DFT results

HgMgSe2 in Pmc21, +2.4% biaxial strain in the (001) plane / r2SCAN / computed minimum direct band gap: 1.052 eV
ZrS in P4/nmm / vdW-DF3-opt1 / volume: 17.6 Å^3/atom; vs experimental value: volume = 19.88 Å³/atom (diffraction)
Na2SCl4IBr in I4 / SOGGA (remark: doubtful: it includes the strain energy of another functional's geometry) / formation enthalpy: -0.86 eV/atom
RbAgInF6 in C2 / PBEsol / lowest zone-center optical phonon frequency (negative if imaginary): 59.73 1/cm
BaCaAu2Ag2 in P-3m1, at 8 GPa / PBEsol / DOS within ~0.2 eV of E_F: 0.332 states/eV per atom
RbAgPo in P4/nmm / PET-MAD-S 1.6 (machine-learned potential) (remark: without LO-TO splitting) / highest optical phonon frequency at Γ: 96 1/cm
ordered MgSe0.5Te0.5 in P3m1, +4.5% shear deformation between [0001] and [1-100] / HSE06 / computed VBM–CBM gap: 2.61 eV
Cu2SiS3 in Cmc21, ε_[100] = +1%, uniaxial / SevenNet-l3i5 (machine-learned potential) / energy difference ΔE with respect to the unstrained lattice: 0.445 meV/atom / axial stress under uniaxial loading (tensile positive): 0.803 GPa
Sr3Sn2O7 in Cmmm / MACE-MPA-0 (machine-learned potential) (remark: doubtful: it relaxed to a cell whose proportions differ from the given one's by over 8%) / volume: 16.1 Å^3/atom; vs experimental value: Sr3Sn2O7 (Cmcm): volume = 14.12 Å³/atom (diffraction)
AuPS2 in Pm / r2SCAN+D3(BJ) / volume: 21.8 Å^3/atom
Hg2Zn4S3Se3 in P3m1, ε_[0001] = +2%, uniaxial / HSE06 / lowest zone-center optical phonon frequency (negative if imaginary): 24.22 1/cm
Fe2Pt3Mn in C2/m / HSE06 (remark: not the ground state) / formation enthalpy: -0.60 eV/atom
TiIr in Cmmm / HSE06 / formation enthalpy: -1.06 eV/atom
LaMo2Ga2C in P4/mmm, on the lattice of LaMo2Si2C / HSE06 (remark: without LO-TO splitting) / highest optical phonon frequency at Γ: 589 1/cm
Sr4ZnCd in Cmmm / PET-MAD-S 1.6 (machine-learned potential) / compression modulus: 18 GPa
C in Fd-3m, -2.4% uniaxial strain along [111] / LCBOP (force field) / energy difference ΔE with respect to the unstrained lattice: 13.76 meV/atom / axial stress under uniaxial loading (tensile positive): -34.34 GPa